tetragonal GaCrNbO6 (space group P4_2nm, No. 102) was studied in r2SCAN, where its m(Cr) equals 1.72 μB.
Within r2SCAN, ZrFe4P2 (space group P42/mnm) is found to have a m(Zr) of -0.13 μB and a m(Fe) of 2.47 μB.
monoclinic MnNbSe4 (space group P2/m, No. 10) was studied in r2SCAN+rVV10, where its m(Mn) equals 3.63 μB and its m(Nb) equals 0.38 μB.
tetragonal Ba2IrO4 (space group I4/mmm, No. 139) was studied in r2SCAN, where its m(Ir) equals 0.40 μB. Experimentally, it has an ordered moment of 0.34 μB (for Ir, muon spin rotation).
cubic Sr2CrReO6 (space group Fm-3m, No. 225) was studied in r2SCAN, where its m(Cr) equals 2.19 μB and its m(Re) equals -0.82 μB.
Within r2SCAN+rVV10, C10H14Cl4CoN4 (space group C2/c) is found to have a m(Co) of 2.49 μB.
NiMn2O6 (space group P-31m) was studied in r2SCAN, where its m(Ni) equals -1.76 μB, its m(Mn) equals 2.28 μB and its m(O) equals -0.23 μB.
Within r2SCAN, Sr2FeO4 (space group I4/mmm) is found to have a m(Fe) of 3.14 μB. Experimentally, Sr2FeO4 (I4/mmm) has an ordered moment of 2.65 μB (for Fe, 1.8 K, neutron powder diffraction).